Computed values

PBEsol predicts that Pb6SnS7 (space group R-3m) (remark: without LO-TO splitting) has a highest optical phonon frequency at Γ of 234 cm-1.

r2SCAN+rVV10 predicts that VS$_2$ (vanadium disulfide) (space group R$\bar{3}$m, #166) (remark: without LO-TO splitting) has a highest optical phonon frequency at Γ of 399 cm-1. In experiments on VS2 (P-3m1), the highest zone-centre phonon is 390 cm⁻¹ (powder, 5 K, far-infrared absorption in a CsI pellet).

HSE12s predicts that Pt$_2$Mn (space group Immm, #71) (remark: not the ground state; without LO-TO splitting) has a highest optical phonon frequency at Γ of 208 cm-1.

r²SCAN gives ZnPt$_2$Rh (space group Cmmm, #65) ((001)-plane biaxial strain: -4.5%) (remark: without LO-TO splitting) a highest optical phonon frequency at Γ of 256 cm-1.